Benchmark for KPrF4 (Pnma)

### Volume
| source | value | notes |
|---|---|---|
| r2SCAN+rVV10 | 15.09 Å³/atom | calculated |
| r²SCAN | 15.37 Å³/atom | calculated |
| lab | 15.40 Å³/atom | 293 K, diffraction |